First-principles data

| compound | space group | functional | remark | result | measured |
|---|---|---|---|---|---|
| LiCaMgPd13Si2 | P4mm | r2SCAN | the magnetic order is undecided | largest local moment 0.13 μ_B; μ0M 0.00 T; absolute DOS spin polarization at EF 0.00 %; energy change from FM to the most stable non-FM ordering -1 meV per magnetic atom | - |
| orthorhombic AlB2Fe2 | Pbam, No. 55 | r2SCAN | - | largest local moment 1.58 μ_B; μ0M 0.78 T; absolute DOS spin polarization at EF 71 %; energy change from FM to the most stable non-FM ordering 15 meV per magnetic atom | AlB2Fe2 (orthorhombic AlB2Fe2 type, Cmmm): ordered moment = 1.4 μB (for Fe, neutron powder diffraction), saturation moment per atom = 0.5 μB (powder, SQUID magnetometry) |
| monoclinic As2K2MnO6 | P2_1, No. 4 | r2SCAN+U | - | largest local moment 4.08 μ_B; μ0M 0.00 T; energy change from FM to the most stable non-FM ordering -2.8 meV per magnetic atom | - |
| monoclinic FeInO8V2 | C2/m, No. 12 | r2SCAN+U | - | largest local moment 3.93 μ_B; μ0M 0.00 T; energy change from FM to the most stable non-FM ordering -3 meV per magnetic atom | - |
| triclinic Gd4Hf2NiO12 | P-1, No. 2 | r2SCAN | - | largest local moment 6.82 μ_B; μ0M 0.00 T; energy change from FM to the most stable non-FM ordering -3 meV per magnetic atom | - |
| Cu18In9Ga8CmO36 | P-3m1 | r2SCAN | the magnetic order is undecided | largest local moment 6.36 μ_B; μ0M 0.09 T; energy change from FM to the most stable non-FM ordering 0.0 meV per magnetic atom | - |
| tetragonal FeTcTi2 | P4/mmm, No. 123 | r2SCAN | - | largest local moment 2.04 μ_B; μ0M 0.17 T; absolute DOS spin polarization at EF 48 %; energy change from FM to the most stable non-FM ordering 11 meV per magnetic atom | - |
| cubic O8P2V3 | P4_332, No. 212 | r2SCAN | - | largest local moment 2.10 μ_B; μ0M 0.00 T; energy change from FM to the most stable non-FM ordering -275 meV per magnetic atom | - |